Simulation summary

Task: estimate the r2SCAN+SOC result for the (10-10) surface of Mg2ScPd2 [P-3m1] (11.7 Å film).
Answer: electronic density of states near the Fermi level (within about 0.2 eV) 0.453 states/eV per atom

Q: What does WC give for RbSbTe2(11-20) surface [R3m] (4.4 Å film) (remark: doubtful: it includes the strain energy of another functional's geometry)?
A: The specific surface energy is 0.25 J m-2.

Q: What does EAM (force field) give for the (110) surface of CoPtNi3 [I4mm] (5.5 Å film)?
A: The specific surface energy is 2.18 J m-2.

Q: What does HSE give for BaSc2S3(11-20) surface [P-3m1] (5.7 Å film)?
A: The computed energy band gap is 0.00 eV.

Task: estimate the GGA-PBEsol result for Cu substituting for Ga (site 1 of 2) in Fe2GaAl [Pm-3m] (1 in 8).
Answer: electronic density of states near the Fermi level (within about 0.4 eV) 1.089 states/eV per atom, spin polarization near the Fermi level -56.64 %, net magnetic moment of the simulation cell (spin only) 12.24 μB and largest local spin magnetic moment μ_spin 1.106 μB

Task: estimate the HSE result for CdHg2Te3(010) surface [Cc] (13.8 Å film).
Answer: conduction band minimum below the vacuum level 4.21 eV

Q: What does r²SCAN give for SnSi7 [P2/m]?
A: The unit cell dimension a is 6.850 Å, the b-axis length is 3.944 Å and the c is 13.08 Å.

Q: What does BEEF-vdW give for La3MnGaS7 [P63] (remark: not the ground state; doubtful: it includes the strain energy of another functional's geometry)?
A: The heat of formation is -1.76 eV per atom.

Task: estimate the r²SCAN result for Sr2MgIn2 [P4/mbm].
Answer: electronic density of states near the Fermi level (within about 0.2 eV) 0.698 states/eV per atom

Q: What does r²SCAN give for Mg3Ag2Ga4Al2(10-10) surface [P-3m1] (7.6 Å film)?
A: The work function is 4.34 eV.

Task: estimate the GGA-PBEsol result for Sc at the Ti position in ilmenite NiTiO3 [R-3] (1 in 8) (remark: not the ground state).
Answer: energy of substitution 0.37 eV

Task: estimate the r²SCAN result for C substituting for N (site 2 of 3) in Nb4VN5 [P-6m2] (1 in 20).
Answer: unit cell dimension a 2.923 Å, c 14.13 Å, average of the 6 shortest interatomic distances from the doping site 2.216 Å and volume change per atom 0.238 %

Task: estimate the HSE06+D3(BJ) result for Te5S [P1].
Answer: computed energy band gap 0.60 eV

Q: What does HSE give for Se at the Mg position (site 2 of 2) in Mg3V2O8 [Cmce] (1 in 6)?
A: The energy of substitution is 7.87 eV.

Q: What does LDA give for YCuSi(11-20) surface [P63/mmc] (6.1 Å film) (remark: doubtful: it includes the strain energy of another functional's geometry)?
A: The specific surface energy is 1.90 J m-2.

Task: estimate the HISS result for LaScAgGa(110) surface [F-43m] (5.1 Å film) (remark: doubtful: it includes the strain energy of another functional's geometry).
Answer: specific surface energy 0.93 J m-2

Task: estimate the LDA result for the (010) surface of CsHgBrI2 [P21/m] (6.7 Å film).
Answer: ionization potential 6.45 eV

Q: What does LDA give for a (010)-oriented film of VRh5 (about 11 Å thick, with Pd for the outermost Rh)?
A: The electronic density of states near the Fermi level (within about 0.2 eV) is 1.023 states/eV per atom.

Q: What does HSE give for In at the Sc position (site 1 of 2) in Y3ScO6 [R-3] (1 in 4)?
A: The energy of substitution is 5.52 eV.

Task: estimate the DD-RSH-CAM result for a neutral Zn vacancy (site 2 of 3) in Zn3Al2O6 [R3m] (44-atom cell) (remark: doubtful).
Answer: computed largest eigenvalue gap in the neighborhood of the Fermi level 2.414 eV

Task: estimate the HISS result for Zr2PtGe2 [P4/mbm].
Answer: electronic density of states near the Fermi level (within about 0.2 eV) 0.378 states/eV per atom

Task: estimate the r²SCAN result for ZrSe2(100) surface [Pca21] (10.0 Å film).
Answer: ionization potential 4.35 eV
Experiment gives ZrSe2 (P-3m1) an ionisation energy of 6.12 eV (single crystal, (001) face, photoemission).

Q: What does r2SCAN+D3(BJ) give for Y5PdCu4(110) surface [P4/mmm] (9.7 Å film)?
A: The specific surface energy is 1.41 J m-2.

Task: estimate the r²SCAN result for a neutral Ti vacancy in Hf5TiN6 [P-6m2] (48-atom cell).
Answer: electronic density of states near the Fermi level (within about 0.4 eV) 0.251 states/eV per atom

Q: What does GGA-PBEsol give for CoNiGe [P-62m]?
A: The electronic density of states near the Fermi level (within about 0.2 eV) is 1.048 states/eV per atom.

Q: What does LDA give for Ru at the Al position in 2H-CuAlO2 (25% Ru) (remark: doubtful)?
A: The net magnetic moment of the simulation cell (spin only) is 0.000 μB and the largest local spin magnetic moment μ_spin is 0.000 μB.

Task: estimate the HSE result for Se substituting for As in InGa3P3As [R3m] (1 in 4) (remark: doubtful: it includes the strain energy of another functional's geometry).
Answer: energy of substitution 0.40 eV

Q: What does r²SCAN give for Sc6MnGa5 [Immm]?
A: The volume is 18.0 Å³ per atom.

Q: What does HSE give for the (100) surface of Pt8Ge [I4/mmm] (12.4 Å film) (remark: doubtful: it includes the strain energy of another functional's geometry)?
A: The specific surface energy is 1.70 J m-2.

Q: What does GGA-PBEsol give for Re at the Fe position (6-fold site) in Fe3O4 [I41/amd] (1 in 12) (remark: doubtful)?
A: The electronic density of states near the Fermi level (within about 0.4 eV) is 0.773 states/eV per atom, the spin polarization near the Fermi level is -55.53 %, the net magnetic moment of the simulation cell (spin only) is 46.91 μB and the largest local spin magnetic moment μ_spin is 3.757 μB.

Task: estimate the r²SCAN result for a neutral vacant O site (site 5 of 6) in Ca4LuB3O10 [Cm] (36-atom cell, from the pure elements).
Answer: defect formation energy 6.65 eV

Task: estimate the rev-vdW-DF2 result for VMoS2TeSe [Pm].
Answer: crystal density 5.758 g/cm³, mean NN distance 2.456 Å, unit cell dimension a 5.696 Å, b-axis length 3.296 Å, c 12.93 Å and conventional-cell β 97.04 °